Computed values

| Formula | Symmetry | System | Method | Remark | Result | experiment |
|---|---|---|---|---|---|---|
| lanthanum indium oxide LaInO3 | No. 194 | substitutional Y impurity at the La site, 1/6 substitution | GW (G0W0 from r²SCAN) | - | calculated widest gap near the Fermi level 3.508 eV; calculated gap between filled and empty levels 3.508 eV | - |
| CaBi2SnO6 | R3 | neutral He interstitial, 40-atom cell | HSE06 hybrid DFT | - | calculated widest gap near the Fermi level 4.319 eV; calculated gap between filled and empty levels 4.319 eV | - |
| TaOCl2Br | No. 12 | substitutional Se impurity at the Cl site (2-fold site), 1/12 substitution | rVV10 | doubtful | calculated widest gap near the Fermi level 1.311 eV | - |
| Cs3H2Br | No. 164 | substitutional Ba impurity at the Cs site (next to 6 H), 1/12 substitution | HSE06 hybrid DFT | doubtful: the k-mesh, or the interpolation on it, may be too coarse | calculated widest gap near the Fermi level 3.166 eV | - |
| BiSbSe3 | No. 31 | substitutional Pb impurity at the Bi site (5-fold site), 1/8 substitution | HSE06+D3(BJ) | - | calculated widest gap near the Fermi level 1.110 eV; calculated gap between filled and empty levels 0.000 eV | - |
| scandium gallium nitride Sc5GaN6 | No. 12 | neutral vacant Sc site (site 1 of 3), 36-atom supercell | DFT (PBEsol) | - | calculated widest gap near the Fermi level 0.694 eV; calculated gap between filled and empty levels 0.000 eV | - |
| ordered In0.75Ga0.25N | No. 115 | substitutional B impurity at the Ga site, 1/8 substitution | HSE06 hybrid DFT | - | calculated widest gap near the Fermi level 0.879 eV; calculated gap between filled and empty levels 0.879 eV | - |
| In2Ga6Se7S | No. 156 | substitutional As impurity at the Se site (site 3 of 7), 1/21 substitution | r²SCAN+D3(BJ) | - | calculated widest gap near the Fermi level 0.665 eV; calculated gap between filled and empty levels 0.000 eV | - |
| BaIn2O4 | P21/m | Pb substituting for In (site 1 of 2), 1 in 8 | HSE06 hybrid DFT | doubtful: a missing or small moment may come from starting with too little spin, or none | calculated widest gap near the Fermi level 2.089 eV; calculated gap between filled and empty levels 0.000 eV | undoped BaIn2O4 (monoclinic, P21/c): band gap = 2.8 eV (powder, diffuse reflectance) |
| AgC4N3 | No. 46 | substitutional Pt impurity at the Ag site, 1/6 substitution | DD-r²SCANH | doubtful | calculated widest gap near the Fermi level 3.623 eV | - |
| cadmium oxide CdO | No. 87 | - | DD-PBE0 | - | calculated widest gap near the Fermi level 1.930 eV; calculated gap between filled and empty levels 1.930 eV | CdO (Fm-3m): optical gap = 2.3 eV |
| yttrium scandium indium nitride YSc2InN4 | No. 74 | substitutional Pb impurity at the In site, 1/4 substitution | DFT (PBEsol) | - | calculated widest gap near the Fermi level 0.254 eV; calculated gap between filled and empty levels 0.000 eV | - |
| ordered Cd0.8Zn0.2Te | No. 82 | neutral vacant Te site (next to 4 Cd), 30-atom supercell | r2SCAN meta-GGA | - | calculated widest gap near the Fermi level 1.481 eV; calculated gap between filled and empty levels 1.481 eV | undoped Cd0.8Zn0.2Te (alloy, F-43m): band gap = 1.57 eV (300 K, optical transmission cut-on) |
| aluminum oxide Al2O3 | No. 60 | substitutional Ge impurity at the O site (site 1 of 2), 1/24 substitution | DFT (PBEsol) | - | calculated widest gap near the Fermi level 1.463 eV; calculated gap between filled and empty levels 0.599 eV | undoped Al2O3 (R-3c): band gap = 9.6 eV (XPS valence edge plus core-level electron energy loss onset) |
| strontium ruthenium iridium oxide SrRuIrO6 | No. 149 | - | r²SCANh | doubtful | calculated widest gap near the Fermi level 1.188 eV; calculated gap between filled and empty levels 1.188 eV; largest spin moment on one atom 1.909 μB | - |
| PbZnSe2 | P63mc | - | DD-r²SCANH | - | calculated widest gap near the Fermi level 1.308 eV; calculated gap between filled and empty levels 1.308 eV | - |
| Cs2HfBrI5 | No. 107 | neutral interstitial H atom, 36-atom supercell | HSE06 hybrid DFT | doubtful: the k-mesh, or the interpolation on it, may be too coarse | calculated widest gap near the Fermi level 2.526 eV; largest spin moment on one atom 0.335 μB | - |
| LiSbS2 | No. 148 | neutral interstitial Cu atom, 48-atom supercell | HSE06 hybrid DFT | - | calculated widest gap near the Fermi level 1.695 eV; calculated gap between filled and empty levels 0.000 eV | - |
| actinium oxide Ac2O3 | No. 164 | substitutional N impurity at the O site (6-fold site), 1/27 substitution | MS1 | doubtful | calculated widest gap near the Fermi level 2.075 eV | - |
| K2HgSeTe | No. 11 | - | HSE06 hybrid DFT | - | calculated widest gap near the Fermi level 1.500 eV; calculated gap between filled and empty levels 1.500 eV | - |
| pseudo-hollandite TlCr5S8 | - | neutral vacant Cr site (site 3 of 3), 28-atom supercell | HSE06 hybrid DFT | not the ground state; doubtful | calculated widest gap near the Fermi level 0.659 eV; largest spin moment on one atom 2.951 μB | - |
| beta-Al2TiO5 | No. 63 | substitutional Sc impurity at the Ti site, 1/6 substitution | HSE06 hybrid DFT | - | calculated widest gap near the Fermi level 4.448 eV; calculated gap between filled and empty levels 0.000 eV | - |
| 2H ε-GaSe | - | - | DSH | - | calculated widest gap near the Fermi level 2.308 eV; calculated gap between filled and empty levels 2.308 eV | band gap = 2.0 eV (300 K) |
| Fr3Cu3As2 | R-3m | Te substituting for As, 1 in 8 | HSE06 hybrid DFT | - | calculated widest gap near the Fermi level 1.675 eV; calculated gap between filled and empty levels 0.000 eV | - |
| AgSbO3 | C2/m | neutral Ag-on-Sb antisite, 30-atom cell | MN12-SX | - | calculated widest gap near the Fermi level 1.169 eV; calculated gap between filled and empty levels 1.169 eV | undoped AgSbO3 (phase not stated): band gap = 2.58 eV |
| Cd5ZnSTe5 | P3m1 | - | r²SCAN0 | - | calculated widest gap near the Fermi level 2.056 eV; calculated gap between filled and empty levels 2.056 eV | - |
| Cs2AgAuCl6 | I4/mmm | F substituting for Cl (next to 1 Ag), 1 in 24 | r²SCAN0 | doubtful | calculated widest gap near the Fermi level 2.259 eV | - |
| ZrO2 | P42/nmc | Lu substituting for Zr, 1 in 8 | TPSSh | doubtful: the moment doesn't fit the electron count, so bands are partly filled on this k-mesh | calculated widest gap near the Fermi level 4.804 eV; calculated gap between filled and empty levels 0.000 eV; net spin moment of the cell 0.750 μB; largest spin moment on one atom 0.049 μB | undoped ZrO2 (tetragonal, P42/nmc): band gap = 5.8 eV |
| ZnSnSi2O7 | No. 15 | neutral Zn antisite on the Sn site, 44-atom supercell | HSE06 hybrid DFT | - | calculated widest gap near the Fermi level 3.907 eV; calculated gap between filled and empty levels 0.626 eV; net spin moment of the cell 2 μB; largest spin moment on one atom 0.344 μB | - |
| Ga4NPAs2 | No. 121 | substitutional Al impurity at the Ga site, 1/16 substitution | PBEsol+D3(BJ) | - | calculated widest gap near the Fermi level 0.255 eV; calculated gap between filled and empty levels 0.255 eV | - |
| Ba3SeO6 | R-3 | - | WC | - | calculated widest gap near the Fermi level 2.823 eV; calculated gap between filled and empty levels 2.823 eV | - |
| cesium cobalt chloride Cs3CoCl5 | No. 140 | neutral interstitial Li atom, 36-atom supercell | HSE06 hybrid DFT | doubtful | calculated widest gap near the Fermi level 1.919 eV | - |